Simulation summary

LiSb (P4/mmm), neutral Sb vacancy (V(Sb)), supercell size: 32 atoms, chemical potential limit: Li-rich by r2SCAN (remark: doubtful) → defect formation energy -0.6 eV
Sc2BiO4Br (P4/mmm), (101)-oriented surface, film thickness 10.8 Å by PBE → calculated E_gap 2.7 eV
Li2CdGeO4 (C2221), neutral Cd vacancy (V(Cd)), pure-element reservoirs, 32-atom supercell by PBE → defect formation energy 5.1 eV
CsICl2 (R-3m), (10-10)-oriented surface, film thickness 5.4 Å by MACE-MPA-0+D3(BJ) (machine-learned potential) → surface energy σ 0.2 J/m2
orthorhombic MgGeN2 (Pna21), (100)-oriented surface, film thickness 8.2 Å by AM05 → calculated E_gap 1.4 eV [measured: MgGeN2 (Pna21): band gap = 4.28 eV (film, optical transmittance)]
3C-GaP, (110)-oriented surface, film thickness 5.8 Å by PBE+D3(BJ) → ionization potential (IP) 5.4 eV [measured: ionisation energy = 6.01 eV ((110) face)]
PtTe (R-3m), sheet, 1 layer by r²SCAN+rVV10 → work function φ 4.8 eV
HfZrCN (P4/mmm), (110)-oriented surface, film thickness 4.6 Å by PET-OMat-S (machine-learned potential) → surface energy σ 1.4 J/m2
perovskite MgGeO3 (Pnma), (001) surface, 7.4 Å film by HSE06@PBE → calculated E_gap 3.5 eV [measured: bulk MgGeO3 (Pbca): optical gap = 5.68 eV (polycrystal, 295 K, diffuse reflectance)]
PtSi4 (P4/nbm), neutral Si-on-Pt antisite, 40-atom cell by PBE → average outward displacement of the defect's nearest neighbors 0.092 angstrom, maximum host-atom displacement Δr_max 0.103 angstrom
SnZnTe2 (R3m) by PBE+D3(BJ) → a-axis length 4.260 angstrom, lattice parameter c 24.44 angstrom, mass density 5.698 g cm⁻³, average distance from each atom to its closest neighbor 2.706 angstrom, average layer-to-layer distance 8.146 angstrom
Al4PAs2Sb (Pmm2), Si dopant on a P site (Si(P)), 1 out of 4 by PBEsol → substitutional energy 2.1 eV
WC (Fm-3m) by LDA → average DOS within approximately ±0.4 eV of the Fermi level 0.511 states/eV per atom, highest zone-center phonon frequency of the computed cell 549.8 cm^-1
SiC (P63/mmc) by PBE → average DOS within approximately ±0.2 eV of the Fermi level 0.112 states/eV per atom
Ge5Si7 (Cm), Ga dopant on a Si site (Ga(Si)) (site 1 of 7), with 14.3% gallium by PBE+rVV10L → calculated gap between the highest occupied and lowest unoccupied levels 0.000 eV
BaSrZr2O6 (I-42m), (100)-oriented surface, film thickness 8.8 Å by PET-OMAD-S (machine-learned potential) → surface energy σ 1.2 J/m2